Simulation summary

Crystal  Symmetry  Case  observed  Functional  Result
SrHOCl  P6_3mc  -  -  HSE06 hybrid DFT  cell length a 4.161 Å; lattice parameter c 10.03 Å; crystallographic density D_x 3.094 g/cm³; average distance from each atom to its closest neighbor 1.816 Å
WRu3  Imm2  -4.5% uniaxial strain parallel to [001]  -  r2SCAN meta-GGA  cell length a 2.800 Å; length of lattice vector b 8.757 Å; lattice parameter c 4.528 Å; crystallographic density D_x 14.57 g/cm³; average distance from each atom to its closest neighbor 2.658 Å; shortest Ru–neighbor distance in the first coordination shell 2.654 Å
Ga7AlTeSe7  P3m1  at 4 GPa  -  HSE06+D3  cell length a 3.718 Å; lattice parameter c 30.80 Å; crystallographic density D_x 5.384 g/cm³; average distance from each atom to its closest neighbor 2.430 Å; shortest Al–neighbor distance in the first coordination shell 2.419 Å; longest Al–X distance (X = first-shell neighbor) 2.455 Å
Mg4CdZnS6  P2/m  -  -  HSE06 hybrid DFT  cell length a 6.408 Å; length of lattice vector b 3.695 Å; lattice parameter c 9.039 Å; crystallographic density D_x 3.626 g/cm³; average distance from each atom to its closest neighbor 2.593 Å; β angle of the conventional unit cell 90.05 deg
Fe6Co2Pt3Ni  Amm2  +1.5% biaxial strain in the (100) plane  -  DFT (PBEsol)  cell length a 3.477 Å; length of lattice vector b 5.325 Å; lattice parameter c 15.89 Å; crystallographic density D_x 12.38 g/cm³; average distance from each atom to its closest neighbor 2.499 Å; shortest Fe–neighbor distance in the first coordination shell 2.421 Å
In5N3As2  I4/mmm  at 12 GPa  -  r2SCAN meta-GGA  cell length a 3.562 Å; lattice parameter c 24.63 Å; crystallographic density D_x 8.138 g/cm³; average distance from each atom to its closest neighbor 2.335 Å; shortest N–neighbor distance in the first coordination shell 2.149 Å; longest N–X distance (X = first-shell neighbor) 2.519 Å
Sc6Fe3Zn3BC2  C2/m  -  -  r2SCAN meta-GGA  cell length a 9.754 Å; length of lattice vector b 6.473 Å; lattice parameter c 7.434 Å; crystallographic density D_x 4.836 g/cm³; average distance from each atom to its closest neighbor 2.217 Å; β angle of the conventional unit cell 102.1 deg
O  C2/m  -  O2 (solid): density = 1.36 g/cm³  r2SCAN+D3(BJ)  cell length a 8.231 Å; length of lattice vector b 5.922 Å; lattice parameter c 4.104 Å; crystallographic density D_x 2.341 g/cm³; β angle of the conventional unit cell 114.8 deg
Mg4Sn3S7  Imm2  at 0.5 GPa  -  HSE06 hybrid DFT  cell length a 3.794 Å; length of lattice vector b 5.534 Å; lattice parameter c 27.66 Å; crystallographic density D_x 3.876 g/cm³; average distance from each atom to its closest neighbor 2.624 Å; shortest Mg–neighbor distance in the first coordination shell 2.533 Å
BaCu4As2  R-3m  -  a = 4.234, c = 24.475 Å (diffraction)  r2SCAN meta-GGA  cell length a 4.191 Å; lattice parameter c 24.72 Å; crystallographic density D_x 7.172 g/cm³; average distance from each atom to its closest neighbor 2.567 Å; shortest Cu–neighbor distance in the first coordination shell 2.432 Å; longest Cu–X distance (X = first-shell neighbor) 3.096 Å
Cd2HfTiO6  R3  -3% uniaxial strain along [0001]  -  HSE06 hybrid DFT  cell length a 5.411 Å; lattice parameter c 14.52 Å; crystallographic density D_x 7.402 g/cm³; average distance from each atom to its closest neighbor 2.012 Å; shortest Hf–neighbor distance in the first coordination shell 2.016 Å; longest Hf–X distance (X = first-shell neighbor) 2.141 Å
W3N  P6_322  at 12 GPa  -  r2SCAN meta-GGA  cell length a 5.033 Å; lattice parameter c 4.692 Å; crystallographic density D_x 18.25 g/cm³; average distance from each atom to its closest neighbor 2.076 Å; shortest N–neighbor distance in the first coordination shell 2.076 Å; longest N–X distance (X = first-shell neighbor) 2.076 Å
Pb2CdSnSe2S2  Pm  (100) plane strained biaxially by -0.8%  -  r2SCAN meta-GGA  cell length a 7.337 Å; length of lattice vector b 4.151 Å; lattice parameter c 20.20 Å; crystallographic density D_x 7.024 g/cm³; average distance from each atom to its closest neighbor 2.869 Å; shortest Pb–neighbor distance in the first coordination shell 2.908 Å
TaNbFe4Pt2  P4/mmm  nonmagnetic calculation  -  r2SCAN meta-GGA  cell length a 3.801 Å; lattice parameter c 14.53 Å; crystallographic density D_x 14.04 g/cm³; average distance from each atom to its closest neighbor 2.627 Å
La2Pt3Hg3  Amm2  (001) plane strained biaxially by -1.6%  -  r2SCAN meta-GGA  cell length a 4.499 Å; length of lattice vector b 6.069 Å; lattice parameter c 13.44 Å; crystallographic density D_x 13.26 g/cm³; average distance from each atom to its closest neighbor 2.880 Å; shortest Pt–neighbor distance in the first coordination shell 2.797 Å
MnNi2Pd2Cu3  P4mm  -  -  DFT (PBEsol)  cell length a 3.768 Å; lattice parameter c 6.817 Å; crystallographic density D_x 9.878 g/cm³; average distance from each atom to its closest neighbor 2.495 Å
PbH4  C2/c  at 1 GPa  -  HSE06+D3  cell length a 8.778 Å; length of lattice vector b 4.357 Å; lattice parameter c 8.740 Å; crystallographic density D_x 4.931 g/cm³; average distance from each atom to its closest neighbor 1.749 Å; shortest Pb–neighbor distance in the first coordination shell 1.748 Å
Ta2W3Ti2  R-3m  -  -  r2SCAN meta-GGA  cell length a 4.563 Å; lattice parameter c 19.22 Å; crystallographic density D_x 14.50 g/cm³; average distance from each atom to its closest neighbor 2.718 Å
C14H18Br2N2Pd  P-1  at 6 GPa  C14H18Br2N2Pd (P-1): a = 7.746, b = 7.879, c = 7.913 Å (single crystal, 100 K, single-crystal X-ray diffraction, on the paper's own axes)  r2SCAN+D3(BJ)  cell length a 6.497 Å; length of lattice vector b 7.378 Å; lattice parameter c 7.695 Å; crystallographic density D_x 2.687 g/cm³; average distance from each atom to its closest neighbor 1.223 Å; shortest C–neighbor distance in the first coordination shell 1.077 Å
CrAlF6  R-3  -  -  DFT (PBEsol)  cell length a 4.939 Å; lattice parameter c 12.86 Å; crystallographic density D_x 3.538 g/cm³; average distance from each atom to its closest neighbor 1.824 Å
TaTiNb5Pd  Immm  +1.2% uniaxial strain parallel to [100]  -  r2SCAN meta-GGA  cell length a 6.556 Å; length of lattice vector b 6.474 Å; lattice parameter c 6.548 Å; crystallographic density D_x 9.557 g/cm³; average distance from each atom to its closest neighbor 2.826 Å; shortest Pd–neighbor distance in the first coordination shell 2.826 Å
Ru6CoNi3  P4mm  (001) plane strained biaxially by -3.6%  -  DFT (PBEsol)  cell length a 2.504 Å; lattice parameter c 18.82 Å; crystallographic density D_x 11.84 g/cm³; average distance from each atom to its closest neighbor 2.504 Å; shortest Ni–neighbor distance in the first coordination shell 2.504 Å; longest Ni–X distance (X = first-shell neighbor) 2.583 Å
Mo6Al7  R-3m  -1% uniaxial strain parallel to [0001]  -  r2SCAN meta-GGA  cell length a 5.036 Å; lattice parameter c 26.15 Å; crystallographic density D_x 6.631 g/cm³; average distance from each atom to its closest neighbor 2.538 Å; shortest Mo–neighbor distance in the first coordination shell 2.468 Å; longest Mo–X distance (X = first-shell neighbor) 3.161 Å
La2Fe17B3  R-3m  -  -  DFT (PBE)  cell length a 8.888 Å; lattice parameter c 12.49 Å